Computed values

According to AM05, a neutral Ge vacancy (site 4 of 15) in SnGe15 (space group P3m1) (48-atom cell) (remark: doubtful) has a M_tot per cell of 0.151 μB and a maximum spin magnetic moment on a single atom of 0.018 μB.

At the PBE level, the (10-10) surface of NiAs-type SnCu (14.6 Å slab) shows an electron work function of 4.25 eV.

According to PBE, the (010) surface of LaLuO3 (lanthanum lutetium oxide) (space group P21/m) (5.6 Å slab) has a calculated minimum direct energy gap of 2.586 eV. When bulk LaLuO3 (perovskite, Pnma) is measured, the optical gap is 5.6 eV.

At the HSE06@PBE level, a 2D form of 2H-MoTe2 (N = 2 layers) shows a calculated minimum direct energy gap of 1.601 eV. In the lab, MoTe2 (P63/mmc) shows a smallest direct gap of 1.06 eV (roughly, as the A exciton's energy, at an unstated temperature, by spectroscopic ellipsometry, on exfoliated multilayer flakes).

According to AM05, H_i^0 in ordered W0.5Mo0.5N (space group P63/mmc) (32-atom supercell, referenced to the pure elements) (remark: doubtful: it includes the strain energy of another functional's geometry) has a formation energy of 1.49 eV.

At the r2SCAN level, a 2D form of BiSbSeTe2 (space group Pm) (layer count 1) (remark: doubtful) shows an electron affinity χ of 4.39 eV.

At the PBEsol level, the (010) surface of Ga3As2Sb (space group Imm2) (12.3 Å slab) shows an electron affinity χ of 4.06 eV.

At the WC level, Cl_C in HfTaC2 (hafnium tantalum carbide) (space group R-3m) (Cl doping level: 25%) shows an average DOS within approximately ±0.4 eV of the Fermi level of 0.453 states/eV per atom.